SnPb7Se4Te4 (Pm) / N12 / theoretical VBM–CBM gap 0.39 eV
Mn4CoGe (Cmmm, orthorhombic) / HSE06 / theoretical VBM–CBM gap 0.00 eV
In3GaAl2As6 (Cm, monoclinic), +2.4% equibiaxial strain in (001), other strain components zero / HSE06 / theoretical VBM–CBM gap 0.88 eV
Sb2S7 (P-1, triclinic), -3% equibiaxial strain in (001), other strain components zero / HSE06+D3(BJ) / theoretical VBM–CBM gap 1.89 eV
Ca3Fe2O5Br2 (I4/mmm, tetragonal), -4.5% isotropic strain within the (001) plane / LDA / theoretical VBM–CBM gap 0.00 eV
Mg2HgZn2Te5 (I-4m2, tetragonal) / r2SCAN+D4 / theoretical VBM–CBM gap 1.42 eV
strontium iron niobate (C2/m, monoclinic), -1.2% strain applied along the [010] axis / HSE06 (remark: not the ground state) / theoretical VBM–CBM gap 2.70 eV; vs experiment: unstrained Sr2FeNbO6 (cubic double perovskite, Fm-3m): band gap 2.06 eV
CaPb3Ge2O8 (C2) / DD-r2SCANH / theoretical VBM–CBM gap 4.83 eV
TaAu (Cmme, orthorhombic) / r²SCAN / theoretical VBM–CBM gap 0.00 eV
BaMg2LaFe (P4/mmm) / HSE06 / theoretical VBM–CBM gap 0.00 eV
Sr3ZnTaNbO9 (P3m1) / mTASK / theoretical VBM–CBM gap 4.21 eV
C18H12 (C2/c), at 0.5 GPa / r2SCAN+D3(BJ) / theoretical VBM–CBM gap 2.47 eV; vs experiment: C18H12 (C2/c) at ambient pressure: optical gap 3.3 eV (20 K, transmission EELS)
MgSc2SnO6 (P-3m1) / SCAN0 / theoretical VBM–CBM gap 2.96 eV
Rh2Ga2Sn (P-3m1, trigonal) / HISS / theoretical VBM–CBM gap 0.00 eV
CV2 (P-3m1, trigonal), -2% isotropic strain within the (11-20) plane / HSE06 / theoretical VBM–CBM gap 0.00 eV; vs experiment: unstrained VC0.5 (alloy, orthorhombic, Pbcn): band gap 0 eV (a metal, no gap)
Mg6SeS2Te3 (P31m, trigonal), +0.5% isotropic strain within the (0001) plane / r²SCAN / theoretical VBM–CBM gap 2.23 eV
RhCu7 (P-6m2, hexagonal) / WC / theoretical VBM–CBM gap 0.00 eV
Si2H2Cl4 (P2_1/c, monoclinic) / rVV10 / theoretical VBM–CBM gap 4.40 eV
InAlWO6 (P-31c, trigonal), +2.4% equibiaxial strain in (11-20), other strain components zero / HSE06 / theoretical VBM–CBM gap 3.84 eV
Nb4Mo2Si3Ge (Cm, monoclinic) / PBEsol / theoretical VBM–CBM gap 0.00 eV
CaTiIrAl (F-43m) / HSE06 / theoretical VBM–CBM gap 1.33 eV
Au2Bi2ZrO4Se2 (I4/mmm) / HSE06+D3(BJ) / theoretical VBM–CBM gap 1.02 eV
K4Ca4AsP3 (Amm2, orthorhombic) / PBE0 / theoretical VBM–CBM gap 2.91 eV
CaLa2SiO6 (R-3, rhombohedral) / r²SCAN / theoretical VBM–CBM gap 4.76 eV
BaPbSn2O6 (Pmm2) / HSE06@PBE / theoretical VBM–CBM gap 2.64 eV
CuSiP2 (I-42d, tetragonal), -3.6% strain applied along the [100] axis / r²SCAN / theoretical VBM–CBM gap 0.00 eV
Cs2NaMnH6 (P-3m1, trigonal), -1.5% isotropic strain within the (0001) plane / B1WC (remark: doubtful) / theoretical VBM–CBM gap 2.34 eV
Ba2AlAgO4 (P4/mmm, tetragonal) / HSEsol / theoretical VBM–CBM gap 3.03 eV
NaAu3HfTe4 (P-43m, cubic), +2.4% isotropic strain within the (001) plane / r2SCANh / theoretical VBM–CBM gap 1.18 eV
PbRuO3 (P2_1/m, monoclinic) / rVV10 / theoretical VBM–CBM gap 0.36 eV
NbSn2S5Se (P3m1), -2.25% uniaxial strain along [11-20] / r²SCAN / theoretical VBM–CBM gap 0.00 eV
cesium hexafluorobromate (R-3m, rhombohedral), cell parameters taken from CsClF6 / LDA / theoretical VBM–CBM gap 3.59 eV